Calculated properties

1. calcium actinium platinum germanide CaAcPtGe [Amm2]: r2SCAN meta-GGA net magnetic moment μ 0.00 μB per atom
2. thallium(I) oxide [R3̄m]: r²SCAN+rVV10 formation energy -0.68 eV per atom; vs measured: Tl2O (anti-CdCl2 type, R-3m): formation enthalpy -179 kJ/mol
3. Zr₂Te₂BrCl [Pmn2₁]: r²SCAN+rVV10 density ρ 5.58 g/cc, E_compound − E_competing phases 51 meV atom⁻¹, E_coh per atom 4.67 eV per atom, DOS(EF) 0.47 per eV per atom
4. molybdenum [Im3̄m]: GGA-PBE formation energy 0.00 eV per atom
5. intermetallic TiNbPt₈(0001) surface [R3̄m]: PET-MAD adsorption energy of intact H₂O from a machine-learned potential, with geometries optimized by the same potential -0.40 eV
6. NbSiAs [Cmcm]: GGA-PBE net magnetic moment μ 0.00 μB per atom
7. K2BeZnP2 [Pmmn]: the study of doping limits (r²SCAN+rVV10, against HSE06's band edges) p-type pinning level E_pin − E_VBM -0.67 eV, E_CBM − E_pin for n-type doping -0.50 eV
8. neptunium diboride(0001) surface [P6/mmm]: GGA-PBE surface formation energy 2.78 J m-2
9. praseodymium rhodium germanide PrRh₃Ge₇ [R3̄c]: a search for other structures (r²SCAN, from learned potentials' guesses) energy difference E(lowest other structure found) − E(crystal) 88 meV atom⁻¹
10. potassium hexafluorobromate [R3̄m]: HSE06 hybrid DFT calculated lowest direct bandgap 5.03 eV
11. La2LuScO6 [C2/m]: HSE06 hybrid DFT calculated lowest direct bandgap 5.48 eV
12. barium rhodium boride Ba₂Rh₅B₄ [C2/m]: r2SCAN meta-GGA net magnetic moment μ 0.00 μB per atom
13. sodium molybdate [Fd3̄m], start: r²SCAN: G0W0@r²SCAN lowest direct r2SCAN+G0W0 bandgap 7.51 eV, ΔEg (direct minus fundamental, G0W0 from r²SCAN) 0.04 eV; vs measured: optical gap 4.57 eV (absorption edge from [F(R)hv]^2 plot, UV-Vis diffuse reflectance)
14. Cd₄SiTe₆ [Cc]: r²SCAN+rVV10 density ρ 5.81 g/cc, E_compound − E_competing phases 9 meV atom⁻¹, E_coh per atom 2.68 eV per atom
15. Cd(OH)₂·H₂O [P2₁/m]: r²SCAN+rVV10 formation energy -1.14 eV per atom
16. KNb2O4 [Pmm2]: r2SCAN meta-GGA density ρ 4.71 g/cc, E_compound − E_competing phases 34 meV atom⁻¹, E_coh per atom 6.17 eV per atom, DOS(EF) 0.30 per eV per atom
17. lanthanum gold oxide LaAuO₂ [R3̄m]: r2SCAN meta-GGA calculated VBM–CBM gap 2.86 eV
18. β-stannous fluoride: r2SCAN meta-GGA volume per atom 18.3 A^3/atom; vs measured: volume 18.11 Å³/atom (diffraction)
19. crystal of GaP with zinc doping of 10^17.6 per cm³, thermally annealed at 500 °C following 900 °C growth at anion share 0.3 under hydrogen at 10^−2 bar: HSE (33% exact exchange) with charged-cell correction acceptor ionization energy 0.0474 eV
20. intermetallic La₂NiGa [Amm2]: r2SCAN meta-GGA density ρ 6.51 g/cc, E_compound − E_competing phases 70 meV atom⁻¹, E_coh per atom 4.26 eV per atom, DOS(EF) 0.83 per eV per atom
21. yttrium copper arsenide YCuAs₂ [I4/mmm], (105) face: learned potential, on a structure that it relaxed and DFT didn't MLIP adsorption energy of H (MLIP-relaxed structure, no DFT relaxation) -0.31 eV, E_ads of CH₃ (MLIP energy and geometry, no DFT relaxation) 0.18 eV, MLIP adsorption energy of H relative to that of CH₃ (MLIP-relaxed structure, no DFT relaxation) -0.49 eV
22. Li4TeI2 [P-3m1]: r²SCAN+rVV10 formation energy -1.27 eV per atom
23. tetragonal BiOI [P4/nmm]: r²SCAN+D4 density ρ 7.83 g/cc, E_compound − E_competing phases -35 meV atom⁻¹; vs measured: density 7.92 g/cm³
24. HfO2: monoclinic HfO2 with 1 Si and 2 H added, and 1 Hf and 1 O removed, in charge state −2, structure c2a1cd: r2SCAN meta-GGA energy relative to the initial configuration -3.26 eV
25. intermetallic NaHf₄Tc₃Pd₂ [P4/mmm]: r2SCAN meta-GGA formation energy -0.53 eV per atom
26. radium barium platinum telluride RaBaPtTe [F4̄3m]: r2SCAN meta-GGA volume per atom 34.6 A^3/atom
27. platinum silver germanide Pt₁₇Ag₈Ge₃ [R32]: r²SCAN+rVV10 density ρ 16.76 g/cc, E_compound − E_competing phases 52 meV atom⁻¹, E_coh per atom 5.18 eV per atom, DOS(EF) 0.58 per eV per atom
28. Ac3SbSe3 [R3c]: r²SCAN+rVV10 density ρ 7.96 g/cc, E_compound − E_competing phases 0 meV atom⁻¹, E_coh per atom 5.33 eV per atom
29. RbTl(IO3)2 [R3m]: r2SCAN meta-GGA density ρ 5.71 g/cc, E_compound − E_competing phases 0 meV atom⁻¹, E_coh per atom 3.02 eV per atom
30. Ba₂MgB₆O₁₂ [R3̄]: r2SCAN meta-GGA volume per atom 11.4 A^3/atom; vs measured: volume 11.57 Å³/atom (293 K, diffraction)
31. intermetallic Ti₅Rh₄Pb₂ [I4/mmm]: r²SCAN+rVV10 density ρ 9.06 g/cc, E_coh per atom 5.44 eV per atom, DOS(EF) 0.63 per eV per atom
32. ThCO [C2/m]: r²SCAN+D4 volume per atom 15.3 A^3/atom